Calculations on orthorhombic ruthenium platinum oxide (RuPtO4) (Cmmm, #65) with SevenNet-0 (machine-learned potential) yield a volume per atom of 11.1 Å³/atom.
With SCAN+rVV10, we obtain for CdRhF6 (R-3) a max. atomic spin moment ms of 0.725 μB.
Calculations on Hf3VP4 (P3m1) with PBEsol+DMFT yield a maximum dynamically screened moment of a d shell in the paramagnetic state of 1.132 μB, a maximum instantaneous local moment of a d shell of 2.151 μB and a QP mass enhancement of 1.913.
With PBEsol, we obtain for CaZrN2 (R-3m) (at 12 GPa) a volume per atom of 12.2 Å³/atom.
With PBEsol, we obtain for orthorhombic MgTiCu4 intermetallic (Cmmm, #65) (lattice fixed to that of MgTiAu4) a density of states within about 0.2 eV of the Fermi energy of 0.569 states/eV per atom.
Calculations on cubic titanium platinum silicide (TiPtSi) (F-43m, #216) with LDA yield an enthalpy of formation of -0.98 eV per atom.
With HSE06, we obtain for rhombohedral scandium gallium oxide (ScGaO3) (R-3c, #167) a lowest q = 0 optical phonon frequency ν_opt (minus sign if imaginary) of -247.7 cm⁻¹.
Calculations on tetragonal GeSi2 (I41/amd, #141) with PET-OMat-S (machine-learned potential) yield a κl,avg (300 K) of 62.86 W m⁻¹ K⁻¹, a basal-plane (⊥ c) lattice thermal conductivity at T = 300 K of 73.86 W m⁻¹ K⁻¹, a c-axis phonon thermal conductivity κph at T = 300 K of 40.86 W m⁻¹ K⁻¹ and a Tr(κL)/3 at 300 K with zero isotopic mass variance of 72.52 W m⁻¹ K⁻¹.
Calculations on rhombohedral AgSn2 intermetallic (R-3m, #166) with MACE-MPA-0 (machine-learned potential) (remark: doubtful: it relaxed to a cell whose proportions differ from the given one's by over 8%; without LO-TO splitting) yield a highest optical phonon frequency at Γ of 104 cm⁻¹.
Calculations on trigonal ZrMgTeO6 (P312, #149) with LDA yield a calculated band gap Eg of 2.40 eV.
With PET-MAD-S 1.6 (machine-learned potential), we obtain for Tl2PdHgCl6 (C2/m) a volume per atom of 29.0 Å³/atom.
With PBEsol+SOC, we obtain for hexagonal ErPt5 intermetallic (P6/mmm, #191) a max. atomic spin moment ms of 2.368 μB and a largest single-atom μ_orb (magnitude) of 3.356 μB.
With PBEsol, we obtain for SrCaO2 (P4/mmm) (at 2 GPa) a volume per atom of 15.1 Å³/atom.
With PET-OMat-S (machine-learned potential), we obtain for CaHfNi2 (P4/mmm) a lowest q = 0 optical phonon frequency ν_opt (minus sign if imaginary) of 89.98 cm⁻¹.
With r2SCAN, we obtain for tetragonal copper titanium telluride (Cu4TiTe4) (I-42m, #121) (+1.5% uniaxial deformation along [110]) a calculated smallest valence-to-conduction band gap at the same k-point of 1.317 eV.
Calculations on tetragonal CuAuSb2Se4 (I-4, #82) with r2SCAN yield a calculated band gap Eg of 0.35 eV.
With PBEsol, we obtain for rhombohedral potassium gadolinium telluride (KGdTe2) (R-3m, #166) (uniaxial [0001] strain of +1.6%, laterally clamped) a lowest q = 0 optical phonon frequency ν_opt (minus sign if imaginary) of 83.56 cm⁻¹.
Calculations on tetragonal K2Fr2OCl2 (I4/mmm, #139) with PBEsol (remark: without LO-TO splitting) yield a highest optical phonon frequency at Γ of 265 cm⁻¹.
Experimentally, BaO (Fm-3m) at ambient pressure has a highest zone-centre phonon of 146 cm⁻¹ (infrared TO mode). Calculations on BaO (P63/mmc) (at 2 GPa) with PBEsol (remark: without LO-TO splitting) yield a highest optical phonon frequency at Γ of 279 cm⁻¹.
With PET-OMAD-S (machine-learned potential), we obtain for tetragonal Hf2AuCu intermetallic (P4/mmm, #123) a bulk modulus B0 of 128 GPa.
Calculations on LiCuGa2S4 (I-4) with HSEsol yield an ω_max(Γ) of the simulation cell of 414.0 cm⁻¹.
Calculations on orthorhombic Sc2CuAl intermetallic (Amm2, #38) with r2SCAN yield a density of states within about 0.2 eV of the Fermi energy of 0.800 states/eV per atom, a Fermi-surface average of vF of 3.103 10⁵ m/s, an orientationally averaged unscreened plasma frequency of 3.597 eV and an orientationally averaged ρλ figure of merit of 14.19 10⁻¹⁶ Ω m².
Calculations on trigonal BGa2As2Sb (P3m1, #156) with SCAN yield an enthalpy of formation of -0.09 eV per atom.
With r2SCAN, we obtain for rhombohedral magnesium cadmium sulfide (Mg2Cd3S5) (R-3m, #166) (biaxially strained by -2% in the (10-10) plane) a lowest q = 0 optical phonon frequency ν_opt (minus sign if imaginary) of 55.24 cm⁻¹, a mean electronic dielectric constant ε∞ of 6.425 and a static refractive index n(0) averaged over directions of 2.535.